DFT results

Within r2SCAN, Ti2CuAl2 [R3m] (+1% uniaxial strain along [0001]) is found to have a mean transverse strain of -0.224 %.
W3MoO12 [I4mm] (+2.4% uniaxial strain along [100], other dimensions held) was studied in GW (G0W0@r²SCAN), where its onset of strong absorption (10 per μm) equals 2.243 eV, its reflectance at 589 nm equals 25.61 %, its refractive index at 589 nm equals 3.011, its refractive index at 193 nm equals 1.282 and its extinction coefficient at 193 nm equals 1.109.
BiInAu₂Ni [P3m1, #156] was studied in MACE-MPA-0 (machine-learned potential), where its formation energy equals 0.03 eV/atom.
PdPtRhCr [P4mm, #99] (+3% biaxial strain in (100), no Poisson relaxation) was studied in r2SCAN, where its density of states within about 0.4 eV of the Fermi level equals 0.870 states/eV per atom, its largest spin moment on one atom equals 2.978 μB, its energy relative to the unstrained cell equals 36.32 meV/atom and its mean in-plane stress, positive in tension equals 12.55 GPa.
In experiments on Sn2Mn3 (Pnma), the ordered moment is 2.3 μB (powder, for Mn, neutron diffraction at low temperature). Within HSE12, Sn₂Mn₃ [Pnma, #62] is found to have a density of states within about 0.4 eV of the Fermi level of 0.277 states/eV per atom, a spin polarisation near the Fermi level of -0.72 % and a largest spin moment on one atom of 4.450 μB.
MnTl₂FCl₃ [Immm, #71] was studied in r2SCAN (remark: not the ground state), where its calculated band gap equals 1.54 eV.
Within SevenNet-l3i5 (machine-learned potential), Y₂SrH₈ [P4/mmm, #123] is found to have a volume of 14.6 Å³/atom.
Within r2SCAN, NbTa₂SiC₄ [P3m1, #156] is found to have a volume of 13.2 Å³/atom.
DyHO₂ [P2₁/m, #11] was studied in TASK, where its magnetic moment equals 1.25 μB/atom.
Pb₃PdP₄ [I-42m, #121] was studied in SevenNet-l3i5 (machine-learned potential), where its elastic constant C44 equals 16.24 GPa, its Poisson's ratio (Hill average) equals 0.421, its longitudinal speed of sound in a polycrystal equals 3.892 km/s, its transverse speed of sound in a polycrystal equals 1.435 km/s and its elastic Debye temperature equals 161.0 K.
Within r2SCAN, Na2Li2HfS2O2 [C2/m] is found to have a formation energy of -2.06 eV/atom.
Within r2SCAN, Mg₂CdHf [P4/mmm, #123] (remark: without LO-TO splitting) is found to have a highest zone-center phonon of 282 cm-1.
NiCoB₂ [Amm2, #38] was studied in PET-OMat-S (machine-learned potential), where its lowest optical phonon at the zone centre (negative if imaginary) equals 225.8 cm⁻¹.
Within r2SCAN, Hf4NiGaN2 [P-6m2] is found to have a density of 12.25 g/cm³, a mean distance to the nearest neighbour of 2.373 Å, a lattice constant a of 3.187 Å, a lattice constant c of 13.41 Å and a mean distance from the Ni site to its 12 nearest neighbours of 2.929 Å.
When FeSi2 (Cmce) at ambient pressure is measured, the hole mass is 0.9 m_e (multi-band fit to Udono's measured conductivity). Within OFR2, beta-FeSi₂ (at 4 GPa) is found to have a hole mass (harmonic mean over directions) of 0.264 m_e.
Within rev-vdW-DF2, Ni₃Ir₈ [C2/m, #12] is found to have a density of states within about 0.4 eV of the Fermi level of 1.210 states/eV per atom.